Computed values

At the HSE06 level, cubic double perovskite lead scandium niobate shows a theoretical Eg of 3.65 eV. In the lab, Pb2ScNbO6 (alloy, Pm-3m) shows a band gap of 3.2 eV (optical absorption edge).
At the r2SCAN level, Al4TbSr [R-3m] shows a mean atomic volume of 21.6 A^3/atom.
At the r2SCAN level, Be4Zr3H [Imm2] shows a theoretical Eg of 0.00 eV.
At the r2SCAN+rVV10 level, CrTeBr [Pmmn] shows a ΔEf of -0.71 eV per atom.
According to HSE06, ZnInIO6 [P312] has a theoretical smallest direct gap of 2.70 eV.
According to r2SCAN, hexagonal yttrium orthoaluminate [P6_3/mmc] has a modulus of rigidity (G) of 90 GPa and a Young's modulus of 233 GPa.
At the PBE level, a PtW(001) slab [Pmma] shows an electron work function of 5.14 eV.
According to HSE06, ThPbF8 [P-1] has a theoretical Eg of 4.87 eV.
At the r2SCAN level, AcPd2Al3 [Cmcm] shows a mean atomic volume of 19.7 A^3/atom.
According to HSE06, HfO2 containing four-coordinated fluorine next to strontium at a relative chemical potential Δμ(O) of −1.6 eV has an optical trap depth of the first electron of 0.000 eV.
At the RPBE against the same mixture level, Au3P2 [R-3m] (compare: mixture) shows a RPBE formation energy with respect to the mixture of competing phases of 67 meV atom⁻¹.
At the r2SCAN level, ZrNa2TeO6 [P2_1/c] shows a mean atomic volume of 11.9 A^3/atom.
According to PET-MAD, on a structure that it relaxed and DFT didn't, an InPt2Pa(110) slab [Fm-3m] has an adsorption energy of atomic hydrogen with the structure optimized and evaluated by a machine-learning potential of -0.11 eV.
At the r2SCAN level, Li4ZnBeO4 [I-42m] shows a theoretical smallest direct gap of 4.69 eV.
According to learned potential, on a structure that it relaxed and DFT didn't, the (0001) surface of ZrCu2P2 [P-3m1] has an adsorption energy of atomic hydrogen with the structure optimized and evaluated by a machine-learning potential of 0.73 eV, an energy of adsorption of OH from a machine-learning force field (MLFF) at the MLFF-relaxed geometry of 1.16 eV and an adsorption energy difference E_ads(H) − E_ads(OH) from MLIP relaxations of -0.44 eV.
At the HSE06 level, CuNdOSe [P4/nmm] (remark: 4f levels left out) shows a theoretical smallest direct gap of 2.54 eV.
According to r2SCAN+D4, lutetium oxyiodide [P4/nmm] has a net magnetization of 0.00 μB per atom.
At the VASP (PBE+U) level, calcium in Al22Ga14N36 shows an energy of the defect level above the VB edge of 1.015 eV, a hole capture barrier of 0.131 eV, a decimal logarithm of the coefficient of hole capture of -7.11 cm³/s and a radiative capture coefficient Cn of 0.179 10⁻¹³ cm³/s.
According to r2SCAN, Ba2LaNbO6 [R-3] has a mean atomic volume of 16.2 A^3/atom. Experiment gives Ba2LaNbO6 (C2/m) a volume of 16.10 Å³/atom (diffraction).
At the r2SCAN level, a Pt2ErSi2(112) slab [I4/mmm] shows a surface energy of 1.29 J/m².
At the PBEsol level, Hg knocked out of GaSb at −1.1% strain shows a relaxation volume ΔV per pair of -15.2 Å3.
According to r2SCAN, ZnBF5 [C2/c] has a theoretical smallest direct gap of 6.24 eV.
At the r2SCAN+rVV10 level, PaLiO3 [I4_1/amd] shows a net magnetization of 0.00 μB per atom.
At the r2SCAN level, Ca2(H2PO4)(PO4) [C2] shows a net magnetization of 0.00 μB per atom.